First-principles data

Compound & Symmetry & Case & measured & Functional & Remark & Calculated band gap E$_g$ [eV] \\
\hline
stannic bromide (SnBr$_4$) & P2$_1$/c, monoclinic & P = 2 GPa & - & HSE06@PBE & - & 3.40 \\
alpha-Bi$_2$SeO$_5$ & - & (001) in-plane biaxial strain of -0.8% & - & r2SCAN+rVV10 & - & 3.16 \\
AlGe$_2$TaO$_6$ & Fm$\bar{3}$m, cubic & P = 2 GPa & - & mBJ & - & 2.87 \\
h-BN-type magnesium monoxide & - & P = 16 GPa & MgO (rock-salt, Fm-3m) at ambient pressure: band gap 7.8 eV (approximate) & PBEsol & - & 3.78 \\
HfSSe & P3m1 & - & - & GW (G₀W₀@LDA) & - & 1.13 \\
RbLaAsCl & R3m, rhombohedral & - & - & HSE06@PBE & - & 2.61 \\
MgCd$_4$ZnS$_6$ & P3m1, trigonal & (10$\bar{1}$0) in-plane biaxial strain of +1.2% & - & vdW-DF2 & - & 1.34 \\
BeZn$_3$Te$_4$ & Cm, monoclinic & Cm-type order, 42% pairs of dissimilar atoms & - & LDA & - & 1.37 \\
L10 NiFe & - & (001) in-plane biaxial strain of -0.5% & - & WC & - & 0.00 \\
Al$_4$HfNbC$_5$ & R3m, rhombohedral & constrained to the Al$_4$HfZrC$_5$ lattice & - & PBE & - & 0.00 \\
TiNb2TaC4 & P2/m & +1.5% uniaxial strain along [100] & - & r2SCAN & - & 0.00 \\
Zn3HgSe4 & Pm & -1.5% biaxial strain in the (010) plane & - & LDA & - & 0.46 \\
Pb2ZrSnO6 & Amm2 & - & - & HSE06@PBE & - & 3.39 \\
A-type yttrium(III) oxide & P$\bar{3}$m1, trigonal & (0001) in-plane biaxial strain of +1% & unstrained Y2O3 (Ia-3): band gap 5.6 eV (approximate) & revPBE & - & 4.12 \\
Ga3PAsSb & Imm2 & on the lattice of Al3PAsSb & - & r2SCAN & - & 0.62 \\
HfTiN2 & P4/mmm & at 2.5 GPa & - & PBEsol & - & 0.00 \\
TaMo & Pm-3m & - & - & revPBE & - & 0.00 \\
ordered Hf$_{0.5}$Ti$_{0.5}$VSe$_4$ & Cmm2, orthorhombic & - & - & PBE & - & 0.00 \\
SrPbTi$_2$O$_6$ & Pmm2, orthorhombic & +2.4% biaxial (100) strain at constant perpendicular cell length & Pb0.5Sr0.5TiO3 (alloy): optical gap 3.55 eV (film) & WC & - & 2.01 \\
MoPtNi & Imm2, orthorhombic & - & - & RPBE & - & 0.00 \\
ordered CuCl$_{0.5}$Br$_{0.5}$ & P3m1, trigonal & - & - & HSE06 & - & 2.30 \\
Ba$_2$ScTaO$_6$ & Pmm2, orthorhombic & (010) in-plane biaxial strain of -2% & unstrained Ba2ScTaO6 (Fm-3m): band gap 4.66 eV (powder, diffuse reflectance) & PBEsol & doubtful & 1.04 \\
alpha-cristobalite silicon(IV) oxide & P4$_1$2$_1$2, tetragonal & +1% [110] uniaxial strain & unstrained SiO2 (quartz, P3121): band gap 9.0 eV (approximate) & HSE06@PBE & - & 7.30 \\
Mn2AsPS6 & - & sheet, +3% biaxial strain in its plane & - & HSE06 & - & 0.00 \\